When a (010)-oriented SrCa5S6 surface [C2/m] (18.1 Å slab) is calculated with r²SCAN, the calculated smallest direct gap is 2.340 eV.
We ran HISS+SOC on BiF3 [Cmcm] and found that its calculated smallest direct gap is 6.133 eV.
When Si2GeSn [Fmm2] is calculated with HSE06, the calculated smallest direct gap is 0.746 eV.
When Ca2V2O7 [C2/m] is calculated with r2SCAN+D3(BJ)-ATM, the calculated smallest direct gap is 3.730 eV. Experiment gives Ca2V2O7 (P-1) a band gap of 2.67 eV (powder, UV-visible absorption edge).